r²SCAN gives the barium calcium aluminum oxide BaCaAl4O8 (space group #44) a volume of 13.1 Å³ per atom.

r²SCAN predicts that Ba2CdTeO6 (space group Fm-3m) has a volume of 14.7 Å³ per atom.

PBE gives the europium chromium oxide EuCrO3 (space group #221) a volume of 11.2 Å³ per atom.

r²SCAN gives CdNiVO4 (space group Imma) a volume of 11.4 Å³ per atom.

PBE gives Mn2TeO6 (space group #31) a volume of 12.7 Å³ per atom.

r²SCAN gives the dysprosium copper fluoride DyCuF6 (space group #87) a volume of 15.8 Å³ per atom.

HSE06 gives BiBAsO3(BO3) (space group #146) a volume of 13.8 Å³ per atom.

r2SCAN+U predicts that the manganese vanadium oxide Mn2VO4 (space group #74) has a volume of 11.2 Å³ per atom.

r²SCAN predicts that the barium cobalt iron oxide Ba3CoFeO7 (space group #1) has a volume of 17.0 Å³ per atom.

r²SCAN gives intermetallic K8Pb (space group #139) a volume of 62.0 Å³ per atom.

r2SCANh predicts that NaLi2MgAlS4 (space group #4) has a volume of 21.0 Å³ per atom.

optB86b-vdW predicts that the barium lead bismuth antimonide BaPbBiSb (space group #47) has a volume of 32.4 Å³ per atom.

PBE predicts that the erbium vanadium boride ErVB3 (space group #11) has a volume of 10.8 Å³ per atom.

r²SCAN gives the tantalum osmium beryllium silicide Ta2Os4BeSi (space group #123) a volume of 14.2 Å³ per atom.

PBE gives the lithium chromium selenide LiCrSe2 (space group #141) a volume of 18.8 Å³ per atom.

r²SCAN predicts that intermetallic HfPtGa (space group #190) has a volume of 17.2 Å³ per atom.

r²SCAN predicts that Li6CCl2 (space group #71) has a volume of 14.9 Å³ per atom.

vdW-DF3-opt2 predicts that NbOBr3 (space group #5) (NM calculation) has a volume of 28.1 Å³ per atom.

r²SCAN predicts that the scandium zirconium nitride ScZrN2 (space group #123) has a volume of 11.7 Å³ per atom.

r2SCAN+rVV10 predicts that WOF4 (space group #79) has a volume of 13.2 Å³ per atom. As measured, WOF4 (C2/m) has a volume of 14.86 Å³/atom (diffraction).

HSE06 predicts that LiBaPb2MgF9 (space group #8) has a volume of 13.9 Å³ per atom.

r2SCAN+rVV10 gives the cesium potassium yttrium bromide Cs2KYBr6 (space group #14) a volume of 38.8 Å³ per atom.

r²SCAN predicts that the lithium iron silicide Li2FeSi (space group #216) has a volume of 12.6 Å³ per atom.

r2SCAN+rVV10 gives the lithium niobium nitride LiNbN2 (space group #109) a volume of 10.5 Å³ per atom.

r2SCAN+D4 predicts that (H2S2)(Br2) (space group #2) has a volume of 20.8 Å³ per atom.

r²SCAN gives the lanthanum magnesium antimonide La2MgSb4 (space group #115) a volume of 31.0 Å³ per atom.

PBE predicts that KFeOF2 (space group P4/mmm) has a volume of 13.4 Å³ per atom.

PBE predicts that K3AlH6 (space group P21/c) has a volume of 15.7 Å³ per atom.

r²SCAN predicts that the calcium vanadium nitride Ca3VN3 (space group #63) has a volume of 15.8 Å³ per atom. Experiment gives it a volume of 16.04 Å³/atom (diffraction).

r²SCAN predicts that intermetallic TaCoIr6 (space group #225) has a volume of 14.3 Å³ per atom.

r2SCAN+rVV10 gives InCl3 (space group R-3c) a volume of 24.1 Å³ per atom.

r2SCAN+rVV10 predicts that TlScThF8 (space group Amm2) has a volume of 15.6 Å³ per atom.